pyrochlore La₂Hf₂O₇ [#227] / HSE06+D3 / volume per atom: 13.9 A^3/atom
tetragonal ADA (NH₆AsO₄) / r²SCAN+D4 / volume per atom: 9.2 A^3/atom; vs lab value: volume = 9.53 Å³/atom (diffraction)
chalcopyrite CdSnP2 [I-42d] / PBEsol / computed minimum direct energy gap: 0.36 eV; vs lab value: band gap = 1.14 eV
rock-salt YbS [#225] / r²SCAN0 / ν_TO(Γ): 193 1/cm; vs lab value: zone-centre TO phonon = 199 cm⁻¹ (IR)
B20 PdGa / HSEsol / ΔH_f: -0.84 eV/atom; vs lab value: formation enthalpy = -143 kJ/mol (give or take 0.024, by high-temperature direct synthesis calorimetry)
hexagonal WC [P-6m2] / r²SCAN+D4 / C33: 1011 GPa / C44: 320 GPa / C66: 250 GPa; vs lab value: C33 = 972 GPa (single crystal), C44 = 328 GPa (single crystal, ultrasonic pulse-echo)
cubic perovskite CsCaCl₃ / PBE+D3 / ΔH_f: -2.46 eV/atom
orthorhombic MgB₄ [#62] / r²SCAN0 / computed E_gap: 1.34 eV